* Zr5Ga3C (zirconium gallium carbide) (P6_3/mcm, No. 193): r2SCAN meta-GGA net magnetic moment μ 0.00 μ_B/atom
* AsNdTe (111) surface (Pnma, No. 62): r²SCAN+rVV10 surface energy 0.89 J/m^2
* ZnAl10O16 (zinc aluminum oxide) (Cm, No. 8), neutral vacant oxygen site: r2SCAN meta-GGA change in total supercell magnetisation on introducing a vacancy 0.00 μ_B
* Ba3S5Si (Pnma, No. 62): r²SCAN+rVV10 theoretical density 4.12 g/cm3, decomposition energy (negative if stable) -18 meV per atom, cohesive energy 5.04 eV per atom [experiment: density = 4.04 g/cm³ (X-ray diffraction)]
* MnGaF5 (C2/c): r2SCAN meta-GGA average volume per atom 12.7 Å³/atom
* Ag16Cd7Ge8Se24TcTe8 (Cm, No. 8): r2SCAN meta-GGA average volume per atom 27.7 Å³/atom
* Ca2Rh3P3 (calcium rhodium phosphide) (Immm, No. 71), (116) face: r2SCAN meta-GGA vacuum work function 3.97 eV
* SnTe3 (tin telluride) (P2_1/m, No. 11): optB86b-vdW theoretical density 6.29 g/cm3, decomposition energy (negative if stable) 81 meV per atom, total DOS at the Fermi energy 0.20 per eV per atom
* GST-124 (R3m, No. 160): r²SCAN+D4 heat of formation -0.10 eV per atom [experiment: GeSb2Te4 (phase not stated): formation enthalpy = -92 kJ/mol]
* Ag16B8In8S31Se (P1, No. 1): r2SCAN meta-GGA theoretical density 4.86 g/cm3, decomposition energy (negative if stable) 26 meV per atom, cohesive energy 3.71 eV per atom
* Zn8MnTa15N32 (P1): r2SCAN meta-GGA theoretical density 9.40 g/cm3, decomposition energy (negative if stable) 55 meV per atom, cohesive energy 6.06 eV per atom, total DOS at the Fermi energy 0.18 per eV per atom
* pyrochlore yttrium dititanate, gap: HSE06, wavelength: 589, thickness: 500: r2SCAN meta-GGA calculated Kane parameter Ep for the transition across the lowest direct bandgap 1.78 eV
* La17MnSn6O36 (lanthanum manganese tin oxide) (P1, No. 1): r2SCAN meta-GGA average volume per atom 17.2 Å³/atom
* La3Tb (I4/mmm), (001) surface: r2SCAN meta-GGA surface energy 0.80 J/m^2
* intermetallic La3RhIr (C2/m, No. 12): r2SCAN meta-GGA heat of formation -0.71 eV per atom
* Br2Ce2Si (R-3m, No. 166): r²SCAN+D4 heat of formation -1.55 eV per atom
* SSeSn2 (Pmc2_1, No. 26): r2SCAN meta-GGA ion-clamped dielectric constant (r²SCAN) 13.86
* BaPd3Si (barium palladium silicide) (Imma, No. 74): r²SCAN+rVV10 theoretical density 7.79 g/cm3, decomposition energy (negative if stable) 21 meV per atom, cohesive energy 4.77 eV per atom, total DOS at the Fermi energy 0.42 per eV per atom
* Bi4O4Se3 (P4/mmm, No. 123): r²SCAN+rVV10 weighted surface energy γ̄ (Wulff shape) 0.61 J/m^2, Wulff area fraction of the main facet family 44 %, equilibrium morphology flatness 1.01, elongation of the Wulff shape 1, sphericity of the Wulff shape 0.96, 5 nm particle formation energy -0.891 eV per atom
* Sc3PbC (scandium lead carbide) (Pm-3m, No. 221): r²SCAN+rVV10 heat of formation -0.83 eV per atom
* In3AlO6 (indium aluminum oxide) (R-3, No. 148), interstitial hydrogen atom: r²SCAN, against HSE06's band edges formation energy of H_i⁺ at the VBM relative to H2 gas -1.59 eV
* In36Se17TcTe18 (P3m1, No. 156): r²SCAN+rVV10 (remark: the magnetic order is undecided) net magnetic moment μ 0.04 μ_B/atom
* YNiO3 (Pnma), (001) surface: r2SCAN meta-GGA vacuum work function 5.54 eV
* CoO32Y15 (010) surface (Cm, No. 8): r2SCAN meta-GGA surface energy 1.28 J/m^2
* LaBi3S6 (lanthanum bismuth sulfide) (P2_1/m, No. 11): r2SCAN meta-GGA heat of formation -0.96 eV per atom
* Nd2Nb3Si4 (P21/c), (20-1) surface: r2SCAN meta-GGA vacuum work function 3.61 eV
* titanium monoantimonide (P2_13, No. 198): r2SCAN meta-GGA average volume per atom 19.6 Å³/atom [experiment: TiSb (P63/mmc): volume = 22.91 Å³/atom (diffraction)]
* TiFe15P64 (titanium iron phosphide) (C2, No. 5): r2SCAN meta-GGA heat of formation -0.31 eV per atom
* Ba2PtSn6 (P-3m1): r²SCAN+rVV10 elongation of the Wulff shape 1.44, equilibrium morphology flatness 1, Wulff area fraction of the main facet family 39 %, weighted surface energy γ̄ (Wulff shape) 0.60 J/m^2, 5 nm particle formation energy -0.481 eV per atom, sphericity of the Wulff shape 0.94
* intermetallic Ta2Nb3Mo2 (I4/mmm, No. 139): r2SCAN meta-GGA (remark: 59% if the elements aren't told apart) Wulff area fraction of the main facet family 39 %
* Br4NaSb (C2/c, No. 15): r²SCAN+rVV10 net magnetic moment μ 0.00 μ_B/atom
* TmMoO4 (C2/c): r2SCAN meta-GGA heat of formation -2.97 eV per atom